Relaxed structures from a DFT study of interstitial Ru in GaP (F-43m)

They can include metastable forms and reference structures, such as a clean host or a free molecule. Learned potentials proposed many of the starting structures, and made any amorphous part.

A periodic cell (Ga27P27Ru, net moment 2 μB), relaxed in DD-RSH-CAM:
55
Lattice="-8.178 0 8.178 0 8.178 8.178 -8.178 8.178 0" pbc="T T T"
Ga -5.454 2.725 2.727
Ga -2.724 5.451 2.727
Ga -8.167 10.902 2.735
P -4.088 4.087 4.091
P -6.813 6.808 4.083
P -9.545 9.541 4.087
Ga -8.178 8.174 5.425
Ga -10.831 5.532 5.528
Ga -5.454 5.45 5.455
Ga -5.527 10.828 5.53
Ga -10.902 10.903 5.455
Ga -8.167 13.626 5.457
P -6.81 4.073 6.812
P -4.08 6.806 6.814
P -12.271 9.541 6.812
P -9.54 12.268 6.817
P -9.497 6.848 6.862
P -6.849 9.493 6.856
Ga -8.179 0.005 8.179
Ga -8.178 5.41 8.181
Ga -10.934 8.174 8.18
Ga -5.419 8.173 8.182
Ga -13.625 10.901 8.188
Ga -8.178 10.923 8.181
Ga -2.732 10.903 8.171
Ga -10.9 13.627 8.187
Ga -5.456 13.628 8.172
P -12.275 6.807 9.547
P -6.858 6.85 9.5
P -14.992 9.54 9.544
P -9.505 9.495 9.509
P -12.266 12.271 9.535
P -6.815 12.269 9.544
P -9.537 14.995 9.54
P -9.545 4.072 9.55
P -4.082 9.542 9.55
Ga -5.524 5.531 10.83
Ga -10.832 10.831 10.83
Ga -13.63 8.183 10.907
Ga -8.178 8.174 10.938
Ga -8.188 13.627 10.903
Ga -10.903 16.347 10.907
P -9.543 6.807 12.279
P -12.268 9.532 12.268
P -6.81 9.541 12.276
P -14.995 12.271 12.27
Ru -12.273 12.287 12.269
P -9.538 12.272 12.267
P -12.267 15 12.269
Ga -10.906 8.184 13.63
Ga -8.188 10.904 13.625
Ga -13.63 16.347 13.632
P -9.542 9.542 14.993
P -12.269 12.272 15.002
P -14.996 14.996 14.998

A periodic cell (Ga27P27Ru, charge -1, net moment 1 μB), relaxed in DD-RSH-CAM:
55
Lattice="-8.178 0 8.178 0 8.178 8.178 -8.178 8.178 0" pbc="T T T"
Ga -2.695 0.088 2.686
Ga -5.458 8.156 2.713
P -4.084 4.081 4.084
P -6.821 6.795 4.088
P -9.523 9.57 4.102
Ga -5.459 10.801 5.448
Ga -5.452 5.437 5.454
Ga -13.616 8.155 5.471
Ga -8.196 8.157 5.45
Ga -2.713 8.152 5.456
Ga -10.905 10.904 5.47
Ga -8.154 13.635 5.486
P -6.822 4.083 6.825
P -9.55 6.793 6.812
P -4.086 6.795 6.825
P -12.266 9.522 6.818
P -6.837 9.492 6.837
P -9.53 12.255 6.825
Ga -8.225 0.089 8.213
Ga -8.188 5.449 8.19
Ga -10.909 8.156 8.177
Ga -5.452 8.155 8.197
Ga -13.617 10.901 8.18
Ga -8.181 10.885 8.189
Ga -10.89 13.619 8.193
Ga -5.491 13.658 8.167
P -9.551 4.072 9.538
P -12.272 6.793 9.537
P -9.537 9.51 9.55
P -4.103 9.575 9.518
P -6.817 12.258 9.54
P -9.541 15.008 9.545
P -6.807 6.785 9.556
P -14.984 9.568 9.563
P -12.259 12.254 9.55
Ga -8.162 2.765 10.923
Ga -10.896 5.452 10.901
Ga -8.166 8.152 10.917
Ga -10.897 10.886 10.905
Ga -5.472 10.896 10.913
Ga -13.598 13.632 10.926
Ga -8.192 13.619 10.896
P -12.248 9.492 12.249
P -12.167 15.046 12.151
P -9.526 6.789 12.28
P -6.804 9.508 12.286
P -14.964 12.224 12.295
P -9.549 12.26 12.272
Ga -8.174 10.899 13.617
Ga -10.924 13.657 13.598
Ru -13.617 13.84 13.649
P -12.323 12.237 14.946
P -9.571 9.575 14.98
P -15.111 15.048 15.103
Ga -10.943 10.95 16.323

A periodic cell (Ga27P27Ru, charge -2), relaxed in DD-RSH-CAM:
55
Lattice="-8.178 0 8.178 0 8.178 8.178 -8.178 8.178 0" pbc="T T T"
Ga -8.173 10.878 2.718
P -4.075 4.078 4.08
P -6.808 6.809 4.08
P -9.529 9.52 4.08
Ga -5.443 5.445 5.447
Ga -10.881 10.888 5.447
Ga -8.175 8.171 5.463
P -6.812 4.082 6.816
P -9.55 6.79 6.79
P -4.077 6.811 6.813
P -12.258 9.539 6.814
P -6.795 9.543 6.795
P -9.519 12.261 6.808
Ga -8.184 5.458 8.185
Ga -10.898 8.156 8.164
Ga -5.458 8.178 8.178
Ga -13.618 10.896 8.185
Ga -8.163 10.888 8.167
Ga -2.716 10.886 8.171
Ga -10.89 13.611 8.173
P -9.529 4.054 9.533
P -12.263 6.799 9.531
P -6.787 6.792 9.548
P -14.986 9.524 9.535
P -9.529 9.519 9.536
P -4.069 9.523 9.533
P -12.254 12.263 9.543
P -6.806 12.258 9.53
P -9.524 14.976 9.528
Ga -10.878 5.445 10.887
Ga -13.606 8.173 10.894
Ga -8.158 8.155 10.903
Ga -10.897 10.891 10.9
Ga -5.442 10.885 10.887
Ga -13.597 13.598 10.94
Ga -8.172 13.609 10.895
Ga -10.886 16.339 10.89
P -15.068 12.242 12.191
P -12.243 15.087 12.225
P -9.521 6.799 12.274
P -12.265 9.537 12.266
P -6.81 9.539 12.265
P -9.544 12.266 12.26
Ru -13.521 13.448 13.53
Ga -10.892 8.175 13.61
Ga -13.615 10.937 13.612
Ga -8.184 10.898 13.618
Ga -16.3 13.603 13.625
Ga -10.95 13.603 13.6
Ga -13.616 16.342 13.623
P -9.533 9.528 14.989
P -14.997 15.034 15.008
P -12.209 12.237 15.073
Ga -13.62 13.603 16.316
Ga -16.341 16.342 16.34

A periodic cell (Ga27P27Ru, charge +4, net moment 2 μB), relaxed in DD-RSH-CAM:
55
Lattice="-8.178 0 8.178 0 8.178 8.178 -8.178 8.178 0" pbc="T T T"
Ga -0.121 0.153 0.103
Ga -2.696 2.728 0.064
Ga -5.468 5.473 0.186
Ga -2.649 0.148 2.632
Ga -0.083 2.711 2.661
Ga -5.455 2.753 2.767
Ga -8.165 5.464 2.767
Ga -2.758 5.451 2.764
Ga -5.468 8.161 2.769
P -4.108 4.099 4.113
P -6.819 6.81 4.113
P -9.536 9.557 4.154
Ga -5.47 0.157 5.464
Ga -8.163 2.751 5.476
Ga -2.765 2.753 5.46
Ga -10.747 5.467 5.463
Ga -5.463 5.459 5.466
Ga -0.185 5.476 5.468
Ga -8.163 8.162 5.464
Ga -2.765 8.165 5.472
Ga -5.456 10.757 5.471
P -6.817 4.101 6.819
P -4.109 6.811 6.822
P -9.529 6.843 6.858
P -12.254 9.544 6.854
P -6.848 9.526 6.854
P -9.57 12.241 6.856
Ga -5.474 2.752 8.16
Ga -8.166 5.45 8.17
Ga -2.766 5.465 8.167
Ga -10.899 8.19 8.206
Ga -5.457 8.166 8.168
Ga -8.193 10.9 8.202
P -9.558 4.141 9.55
P -6.857 6.849 9.533
P -4.148 9.564 9.535
P -12.259 12.237 9.537
P -12.246 6.846 9.58
P -14.953 9.554 9.571
P -9.557 9.553 9.557
P -6.849 12.24 9.579
P -9.551 14.951 9.553
Ga -5.459 5.478 10.742
Ga -8.204 8.197 10.902
Ga -10.909 10.904 10.917
P -9.575 6.851 12.25
P -12.253 9.524 12.256
P -6.853 9.55 12.254
P -14.964 12.246 12.328
P -9.527 12.238 12.26
P -12.232 14.941 12.266
Ru -13.664 13.71 13.62
P -9.579 9.567 14.959
P -12.313 12.27 14.969
P -15.023 14.94 15.052

A periodic cell (Ga27P27Ru, charge +4, net moment 4 μB), relaxed in DD-RSH-CAM:
55
Lattice="-8.178 0 8.178 0 8.178 8.178 -8.178 8.178 0" pbc="T T T"
Ga -0.102 0.125 0.101
Ga -2.68 2.692 0.074
Ga -5.465 5.476 0.164
Ga -2.65 0.122 2.65
Ga -0.073 2.694 2.677
Ga -5.456 2.76 2.75
Ga -8.168 5.465 2.763
Ga -2.758 5.451 2.758
Ga -5.471 8.162 2.763
P -4.105 4.09 4.11
P -6.82 6.806 4.115
P -9.539 9.548 4.141
Ga -5.468 0.197 5.465
Ga -8.178 2.758 5.475
Ga -2.749 2.758 5.461
Ga -10.77 5.472 5.464
Ga -5.462 5.453 5.466
Ga -0.163 5.481 5.469
Ga -8.169 8.164 5.462
Ga -2.762 8.163 5.471
Ga -5.461 10.759 5.466
P -6.821 4.093 6.823
P -4.108 6.806 6.822
P -9.533 6.84 6.857
P -6.849 9.524 6.852
P -12.25 9.562 6.859
P -9.559 12.25 6.85
Ga -5.474 2.757 8.178
Ga -8.173 5.45 8.173
Ga -2.76 5.463 8.17
Ga -10.901 8.193 8.205
Ga -5.458 8.165 8.168
Ga -8.195 10.903 8.199
P -6.856 6.843 9.53
P -4.138 9.548 9.54
P -12.261 12.248 9.545
P -9.555 4.125 9.554
P -12.249 6.844 9.576
P -14.967 9.547 9.57
P -9.553 9.55 9.56
P -6.848 12.251 9.565
P -9.551 14.947 9.553
Ga -5.459 5.481 10.766
Ga -8.2 8.192 10.906
Ga -10.911 10.907 10.915
P -9.577 6.844 12.25
P -6.857 9.569 12.248
P -12.255 9.522 12.255
P -15.002 12.239 12.286
P -9.54 12.25 12.261
P -12.257 15.01 12.263
Ru -13.649 13.674 13.639
P -9.57 9.548 14.967
P -12.284 12.246 15.002
P -15.025 15.008 15.031

A periodic cell (Ga27P27Ru, charge +3, net moment 1 μB), relaxed in DD-RSH-CAM with forces of up to 0.12 eV/Å left:
55
Lattice="-8.178 0 8.178 0 8.178 8.178 -8.178 8.178 0" pbc="T T T"
Ga -0.102 0.191 0.093
Ga -5.475 5.431 0.13
Ga -2.662 0.193 2.653
Ga -2.752 5.449 2.75
Ga -5.47 8.141 2.745
Ga -5.462 2.761 2.756
Ga -8.181 5.466 2.751
P -4.106 4.102 4.108
P -6.822 6.802 4.104
P -9.511 9.589 4.155
Ga -5.481 0.195 5.458
Ga -8.178 2.762 5.468
Ga -2.752 2.766 5.463
Ga -10.801 5.43 5.459
Ga -5.467 5.453 5.467
Ga -0.133 5.452 5.477
Ga -8.183 8.139 5.461
Ga -2.735 8.138 5.477
Ga -5.444 10.666 5.49
P -6.823 4.097 6.827
P -9.552 6.816 6.841
P -4.101 6.798 6.827
P -6.859 9.464 6.873
P -12.253 9.559 6.852
P -9.559 12.243 6.867
Ga -10.917 2.766 8.191
Ga -5.462 2.764 8.176
Ga -8.181 5.448 8.176
Ga -2.742 5.473 8.186
Ga -5.45 8.137 8.194
Ga -10.917 8.164 8.194
Ga -8.189 10.875 8.2
P -9.561 4.122 9.548
P -9.559 9.523 9.546
P -4.147 9.591 9.517
P -12.24 12.243 9.55
P -12.27 6.812 9.557
P -6.847 6.816 9.552
P -14.954 9.588 9.591
P -6.861 12.239 9.574
P -9.552 15 9.56
Ga -5.452 5.453 10.795
Ga -8.216 2.76 10.885
Ga -8.203 8.172 10.905
Ga -10.909 10.87 10.917
P -6.865 9.564 12.244
P -9.54 12.239 12.245
P -12.171 14.974 12.219
P -9.555 6.815 12.262
P -12.239 9.466 12.251
P -14.865 12.234 12.425
Ru -13.696 13.944 13.584
P -12.39 12.273 14.896
P -9.59 9.59 14.959
P -15.067 14.976 15.11

A periodic cell (Ga27P27Ru, charge +3, net moment 3 μB), relaxed in DD-RSH-CAM with forces of up to 0.21 eV/Å left:
55
Lattice="-8.178 0 8.178 0 8.178 8.178 -8.178 8.178 0" pbc="T T T"
Ga -2.714 2.715 0.041
Ga -0.094 0.124 0.085
Ga -5.447 5.459 0.149
Ga -2.667 0.123 2.657
Ga -0.074 2.714 2.675
Ga -2.752 5.448 2.747
Ga -5.457 2.745 2.753
Ga -8.165 5.465 2.768
Ga -5.463 8.182 2.767
P -4.107 4.096 4.105
P -6.814 6.822 4.114
P -9.537 9.551 4.138
Ga -5.474 0.148 5.451
Ga -8.178 2.745 5.472
Ga -2.758 2.746 5.452
Ga -10.782 5.462 5.485
Ga -5.468 5.453 5.464
Ga -0.152 5.482 5.474
Ga -8.163 8.18 5.467
Ga -2.757 8.168 5.472
Ga -5.445 10.803 5.489
P -6.826 4.093 6.825
P -4.108 6.805 6.82
P -12.263 9.544 6.844
P -9.568 12.241 6.843
P -9.527 6.851 6.854
P -6.836 9.533 6.854
Ga -5.476 2.745 8.173
Ga -8.183 5.45 8.177
Ga -2.757 5.459 8.173
Ga -10.906 8.191 8.206
Ga -5.457 8.166 8.172
Ga -8.182 10.908 8.2
P -9.562 4.114 9.544
P -6.853 6.839 9.532
P -4.135 9.551 9.538
P -12.266 12.241 9.542
P -12.257 6.848 9.583
P -14.972 9.552 9.57
P -9.553 9.559 9.552
P -6.838 12.253 9.578
P -9.552 14.952 9.556
Ga -5.455 5.486 10.776
Ga -8.208 8.186 10.901
Ga -10.908 10.906 10.924
P -9.575 6.837 12.257
P -12.256 9.537 12.274
P -6.856 9.548 12.252
P -14.984 12.212 12.304
P -9.534 12.252 12.271
P -12.205 14.968 12.258
Ru -13.72 13.742 13.567
P -9.57 9.553 14.973
P -12.275 12.278 15.01
P -15.029 14.967 15.077

A periodic cell (Ga27P27Ru), relaxed in DD-RSH-CAM with forces of up to 0.15 eV/Å left:
55
Lattice="-8.178 0 8.178 0 8.178 8.178 -8.178 8.178 0" pbc="T T T"
Ga -5.488 5.464 0.032
Ga -2.69 0.127 2.694
Ga -5.461 2.724 2.735
Ga -2.724 5.438 2.723
Ga -5.459 8.147 2.719
P -4.09 4.083 4.09
P -6.824 6.791 4.085
P -9.506 9.579 4.114
Ga -10.877 5.458 5.426
Ga -8.19 8.147 5.45
Ga -5.452 0.041 5.457
Ga -8.172 2.725 5.451
Ga -2.735 2.726 5.46
Ga -5.453 5.444 5.454
Ga -0.032 5.458 5.486
Ga -2.717 8.145 5.46
Ga -5.454 10.766 5.455
P -6.816 4.085 6.819
P -9.544 6.792 6.818
P -4.082 6.79 6.827
P -12.266 9.52 6.819
P -6.838 9.482 6.841
P -9.55 12.237 6.828
Ga -8.217 0.128 8.217
Ga -5.447 2.725 8.173
Ga -8.185 5.438 8.184
Ga -5.448 8.145 8.192
Ga -10.91 8.15 8.176
Ga -8.184 10.877 8.186
Ga -10.892 13.621 8.195
P -9.545 4.073 9.542
P -12.269 6.792 9.542
P -6.816 6.788 9.544
P -9.541 9.506 9.546
P -4.11 9.574 9.511
P -12.258 12.237 9.537
P -9.542 15.018 9.543
P -14.972 9.577 9.578
P -6.826 12.239 9.551
Ga -5.418 5.461 10.876
Ga -8.172 8.148 10.912
Ga -10.9 10.878 10.903
Ga -16.323 10.964 10.938
Ga -8.194 13.622 10.894
P -12.137 14.972 12.14
P -12.245 9.483 12.248
P -9.54 6.79 12.268
P -6.818 9.522 12.271
P -9.533 12.238 12.262
P -14.924 12.251 12.337
Ru -13.628 13.963 13.636
P -12.342 12.254 14.926
P -9.579 9.576 14.975
P -15.129 14.974 15.123
Ga -10.944 10.959 16.324

A periodic cell (Ga27P27Ru, net moment 2 μB), relaxed in DD-RSH-CAM with forces of up to 0.11 eV/Å left:
55
Lattice="-8.178 0 8.178 0 8.178 8.178 -8.178 8.178 0" pbc="T T T"
Ga -5.487 5.449 0.052
Ga -2.687 0.103 2.679
Ga -2.731 5.441 2.725
Ga -5.458 8.161 2.731
P -4.09 4.077 4.09
P -6.821 6.795 4.089
P -9.519 9.566 4.106
Ga -10.847 5.454 5.426
Ga -8.176 8.165 5.45
Ga -5.451 0.015 5.458
Ga -5.453 5.439 5.454
Ga -0.06 5.451 5.485
Ga -2.732 8.162 5.459
Ga -5.454 10.833 5.453
Ga -10.915 10.896 5.462
P -6.816 4.079 6.82
P -9.527 6.804 6.817
P -4.086 6.794 6.823
P -12.264 9.518 6.817
P -6.827 9.515 6.832
P -9.553 12.234 6.833
Ga -8.222 0.104 8.229
Ga -8.178 5.439 8.184
Ga -10.912 8.148 8.172
Ga -5.45 8.16 8.18
Ga -13.62 10.894 8.168
Ga -8.187 10.876 8.192
Ga -10.892 13.625 8.192
P -9.546 4.079 9.543
P -12.276 6.802 9.549
P -6.808 6.799 9.539
P -9.541 9.495 9.546
P -4.109 9.568 9.517
P -12.252 12.234 9.529
P -9.542 15.017 9.543
P -14.974 9.569 9.57
P -6.831 12.235 9.559
Ga -8.17 2.753 10.915
Ga -5.419 5.445 10.858
Ga -8.17 8.146 10.916
Ga -10.896 10.877 10.897
Ga -5.466 10.892 10.92
Ga -8.193 13.626 10.895
P -12.132 14.99 12.136
P -9.556 6.802 12.271
P -12.256 9.514 12.255
P -6.818 9.517 12.275
P -9.53 12.236 12.257
P -14.973 12.264 12.292
Ga -8.17 10.895 13.627
Ru -13.627 13.936 13.639
P -9.568 9.564 14.981
P -12.295 12.267 14.968
P -15.133 14.99 15.129
Ga -10.921 10.93 16.345
